crystal	symmetry	case	experiment	theory	remark	result
ordered CuS0.5Te0.5	P-4m2	+1.6% (100) biaxial strain	-	MACE-MPA-0 (machine-learned potential)	-	energy relative to the unstrained cell 2.187 meV/atom; mean in-plane stress, positive in tension 0.985 GPa
CaGe2Zn2	I4/mmm	-	volume = 19.23 Å³/atom (diffraction)	r²SCAN	-	volume 19.2 Å³/atom
LiNbO3-type GeO3Zn	R3c	uniaxial [11-20] strain of +1%	-	r²SCAN	-	computed band gap 2.40 eV
HfInZn	P6_3/mmc	-	-	r²SCAN	-	energy of formation -0.22 eV/atom
ordered Mo0.75W0.25	Pm-3n	-	-	r²SCAN	-	density 12.27 g/cm³; mean distance to the nearest neighbour 2.592 Å; lattice constant a 5.035 Å; mean distance from Mo to its 14 nearest neighbours 2.926 Å
CaO6PbSe	P312	-	-	HISS+SOC	-	computed smallest direct gap 4.513 eV; shear modulus (Hill average) 52.53 GPa; Young's modulus (Hill average) 136.2 GPa; elastic constant C11 261.5 GPa; elastic constant C12 139.4 GPa; elastic constant C13 51.39 GPa
BiIZn	Cmcm	uniaxial [001] strain of -1.6%	-	HSE06+D3(BJ)	-	computed band gap 0.68 eV
PdTeO4	C2/c	-	-	HSE	-	computed smallest direct gap 2.182 eV
Al5As2BiSe3	Pmm2	-	-	GGA-PBEsol	doubtful	mean electron mass 0.12 m_e
Ga2HfIn3Pd6	Cmmm	-	-	r²SCAN	-	energy of formation -0.63 eV/atom
Ag3Ni3Sn2	P-6m2	-	-	TM	-	energy of formation -0.01 eV/atom
FeSi-type RuSi	P213	-3% uniaxial strain along [001]	unstrained RuSi (P213): band gap = 0.31 eV (activated resistivity)	HSE	-	computed smallest direct gap 0.799 eV; energy relative to the unstrained cell 9.486 meV/atom; uniaxial stress, positive in tension -8.155 GPa
wurtzite CdS	-	+1.5% (0001) biaxial strain	unstrained CdS (P63mc): volume = 25.12 Å³/atom (diffraction)	PET-MAD-S 1.6+D3(BJ) (machine-learned potential)	-	volume 25.3 Å³/atom
B4Mo3	Immm	-	-	HSE	-	lowest optical phonon at the zone centre (negative if imaginary) 16.85 cm⁻¹
Rb2PbZn2S4	C2/m	-	-	GGA-PBEsol	-	mean electron mass 0.48 m_e
MgCd4ZnO6	Pm	-	-	r²SCAN	-	hole mass (harmonic mean over directions) 0.618 m_e; highest zone-centre vibration of the computed cell 622.0 cm⁻¹; energy of mixing from Mg5ZnO6 and Cd5ZnO6 in the P-4m2 structure 7.985 meV/atom
ordered CdSn0.5Ge0.5As2	I-42m	-	-	DFT-LDA	-	volume 25.8 Å³/atom
InScCu2O2Te2	P4mm	-	-	HSEsol	-	volume 17.1 Å³/atom
EuInLaZn3	P3m1	-	-	r²SCAN	-	density of states within about 0.2 eV of the Fermi level 1.056 states/eV per atom; spin polarisation near the Fermi level 32.40 %; shear modulus (Hill average) 25.43 GPa; Young's modulus (Hill average) 64.20 GPa; elastic constant C11 99.98 GPa; elastic constant C12 27.06 GPa
TiWSi	P4/nmm	-	-	GGA-PBEsol	-	lowest optical phonon at the zone centre (negative if imaginary) 139.7 cm⁻¹
Al2O6PbZr	P-3m1	-	-	MACE-MPA-0 (machine-learned potential)	-	elastic constant C44 84.88 GPa; Poisson's ratio (Hill average) 0.336; longitudinal speed of sound in a polycrystal 5.808 km/s; transverse speed of sound in a polycrystal 2.889 km/s; elastic Debye temperature 416.2 K
HfNi2Si2	I4/mmm	+2% [001] uniaxial strain, lateral dimensions fixed	-	GGA-PBEsol	-	phonon-limited resistivity at 300 K 12.8 μΩ cm
wurtzite CdO	-	-	CdO (Fm-3m): volume = 12.95 Å³/atom (diffraction)	WC	-	volume 16.2 Å³/atom
CuNi3	I4/mmm	-	-	HSE	-	lowest optical phonon at the zone centre (negative if imaginary) 197.6 cm⁻¹